| formula | symmetry | method | V/N [Å^3/atom] | experiment |
|---|---|---|---|---|
| rocksalt potassium bromide | Fm-3m, cubic | vdW-DF-cx | 36.0 | volume 35.94 Å³/atom (diffraction) |
| cubic TaOsSb | F-43m, cubic | r2SCAN | 19.8 | - |
| ZrV2O6I2 | P-3m1 | r2SCAN | 29.4 | - |
| Si8BAs | P1 | r2SCAN | 18.5 | - |
| Sn2SeS | Pmc21 | rev-vdW-DF2 | 26.1 | - |
| tetragonal Ta2RuH | I4/mcm, tetragonal | r2SCAN | 13.3 | - |
| AgTaF6 | R-3 | r2SCAN | 16.2 | AgTaF6 (P42/mcm): volume 14.98 Å³/atom (diffraction) |
| cubic Tl4HfSe4 | P-43m, cubic | r²SCAN+rVV10 | 31.8 | Tl4HfSe4 (P-1): volume 28.61 Å³/atom (296 K, diffraction) |
| tetragonal Sr2CaSi3P6 | I-42d, tetragonal | r²SCAN+rVV10 | 22.3 | - |
| monoclinic cesium tellurate (Cs2TeO4) | C2/m, monoclinic | r2SCAN | 23.9 | - |
| orthorhombic Tl3SeCl | Pnma, orthorhombic | r²SCAN+rVV10 | 30.7 | - |
| orthorhombic tin(II) telluride (SnTe) | Pnma, orthorhombic | vdW-DF3-opt2 | 31.8 | SnTe (Fm-3m): volume 31.11 Å³/atom (diffraction) |
| hexagonal yttrium oxysulphide | - | r2SCAN | 16.4 | - |
| monoclinic ScNbO3F2 | Pc, monoclinic | r2SCAN | 13.1 | - |
| brannerite-type zinc metavanadate | C2/m, monoclinic | r2SCAN | 11.1 | ZnV2O6 (C2): volume 11.07 Å³/atom (diffraction) |
| rhombohedral TlPbF3 | R3c, rhombohedral | r2SCAN | 19.8 | - |
| orthorhombic InGaO3 | Ibca, orthorhombic | r2SCAN | 11.5 | InGaO3 (P63/mmc): volume 11.42 Å³/atom (diffraction) |
| tetragonal Li2SrGeS4 | I-42m, tetragonal | r2SCAN | 21.0 | volume 20.73 Å³/atom (293 K, diffraction) |
| monoclinic Hg4BClF3 | Pm, monoclinic | r²SCAN+rVV10 | 23.0 | - |
| CsSmSe2 | R-3m | r²SCAN+rVV10 | 33.4 | - |
| hexagonal K2Hg2SnSb | P-6m2, hexagonal | r2SCAN | 34.9 | - |
| tetragonal ThAuSi | I41md, tetragonal | r2SCAN | 22.3 | ThAuSi (P-6m2): volume 21.81 Å³/atom (diffraction) |
| monoclinic In2Ga4O9 | C2/c, monoclinic | r2SCAN | 10.6 | - |
| Sr3Mg5BeN6 | Cmc21 | r²SCAN+rVV10 | 13.6 | - |
| orthorhombic KZn2InTe4 | Ama2, orthorhombic | r2SCAN | 34.1 | - |
| monoclinic antimonyl chloride (SbOCl) | C2/m, monoclinic | HSE06+D3 | 20.9 | SbOCl (P21/c): volume 22.66 Å³/atom (diffraction) |
| tetragonal NdIr4B4 | P42/n, tetragonal | r²SCAN+rVV10 | 12.8 | volume 12.81 Å³/atom (diffraction) |
| RbLuSe2 | R-3m | r2SCAN | 29.4 | volume 29.06 Å³/atom (153 K, diffraction) |
| CsCl-type YbAg | - | PBE | 24.6 | volume 24.89 Å³/atom (diffraction) |
| Pd2HgZn | I4/mmm | PBEsol | 15.4 | - |
| KLiZnS2 | I-4m2 | r2SCAN | 20.6 | - |
| hexagonal LaMgCu | P-62m, hexagonal | r2SCAN | 23.9 | - |